Computed values

| crystal | space group | case | method | remark | result | experiment |
|---|---|---|---|---|---|---|
| chalcopyrite AgInSe2 | I-42d | +1% biaxial strain in the (110) plane, other dimensions held | OFR2 | - | E_strained − E_unstrained 1.761 meV per atom; mean in-plane stress (negative in compression) 1.139 GPa | - |
| ZnCu7 | Fm-3m | - | AM05 | - | average volume per atom 11.4 A^3/atom | - |
| Fe3Cd2B2 | Cmmm | on the lattice of Fe3Al2B2 | DFT (PBEsol) | - | density of states within about 0.2 eV of the Fermi energy 0.582 states/eV per atom; spin polarization near the Fermi level -24.82 %; highest spin magnetic moment among all atomic sites 2.197 μB | - |
| RaP2O6 | P-31m | - | DFT (PBEsol) | - | calculated band gap 4.44 eV | - |
| AsSBr | P-1 | - | HSE06+D3(BJ) | doubtful: the cells may differ in a second way, such as a distortion that only some of them made, so their differences needn't come from the stated change | calculated band gap 1.83 eV | AsSBr (phase not stated): band gap 2.5 eV (temperature dependence of conductivity) |
| SnS2 | R-3m | +1.5% biaxial strain in the (10-10) plane | r2SCAN+D3(BJ) | - | out-of-plane strain normal to (10-10) -0.499 % | - |
| KZrTe2 | R3m | - | PET-OMat-S (machine-learned potential) | - | K_0 33 GPa | - |
| YNi2P2 | P4/nmm | on the lattice of YIr2P2 | r2SCAN meta-GGA | - | mean NN distance 2.511 Å; first-shell ⟨d⟩ at the Ni site 2.369 Å | - |
| Zn6SnSSe6 | R3m | - | r2SCAN+rVV10 | - | reciprocal of the direction-averaged inverse hole effective mass 1.269 m_0 | - |
| HgPb3S3Se | R3m | - | r2SCAN meta-GGA | - | reciprocal of the direction-averaged inverse hole effective mass 0.568 m_0 | - |
| Mg3Pd4Al | I4/mmm | - | DFT (PBEsol) | - | K_0 118 GPa | - |
| TaNi3 | P2_1/m | - | r2SCAN meta-GGA | - | formation energy -0.33 eV per atom | - |
| Pb2Sb2S3Po2 | P-3m1 | - | r2SCAN+rVV10 | - | average volume per atom 28.9 A^3/atom | - |
| zinc-blende HgSe | F-43m | - | DFT (PBEsol) | without LO-TO splitting | ω_max(Γ) 125 cm⁻¹ | highest zone-centre phonon 133 cm⁻¹ (90 K, Raman scattering) |
| SrInAgSSe2 | Cmcm | - | SevenNet-0 (machine-learned potential) | - | Hill-averaged shear modulus G_H 12.97 GPa; VRH Young's modulus 35.25 GPa; Poisson's ratio (Hill) 0.359; polycrystalline P-wave velocity 3.243 km s⁻¹; shear sound speed (polycrystalline) 1.520 km s⁻¹; Debye temperature Θ_D from the average sound velocity 175.0 K | - |
| Cd2ZnS2Se | P3m1 | at 1.5 GPa | WC | - | calculated min. direct gap 0.562 eV | - |
| ordered Cd0.25Mg0.75Se | I-42m | - | MS-PBEl | - | average volume per atom 27.5 A^3/atom | - |
| TiNbNiSi3 | Amm2 | - | HSE06 hybrid DFT | - | density of states within about 0.2 eV of the Fermi energy 0.394 states/eV per atom | - |
| Zn2GePbP4 | I-4 | - | r2SCAN meta-GGA | - | average volume per atom 21.8 A^3/atom | - |
| TiNiCo6 | I4/mmm | - | r2SCAN meta-GGA | doubtful | density of states within about 0.4 eV of the Fermi energy 0.879 states/eV per atom; spin polarization near the Fermi level -71.10 %; highest spin magnetic moment among all atomic sites 1.598 μB | - |
| CdAg3 | Pm-3m | - | LDA (VWN) | - | density of states within about 0.2 eV of the Fermi energy 0.276 states/eV per atom; average v_F 12.56 10⁵ m/s | - |
| LaKF4 | P4/mmm | - | DFT (PBEsol) | - | C33 77.57 GPa; C44 21.58 GPa; Poisson's ratio (Hill) 0.286; polycrystalline P-wave velocity 4.797 km s⁻¹; shear sound speed (polycrystalline) 2.625 km s⁻¹; Debye temperature Θ_D from the average sound velocity 340.1 K | - |
| InTlF6 | P-3 | - | B1WC | - | calculated band gap 3.86 eV | - |
| Mn12Si5 | R32 | - | DFT (PBEsol) | - | formation energy -0.29 eV per atom | - |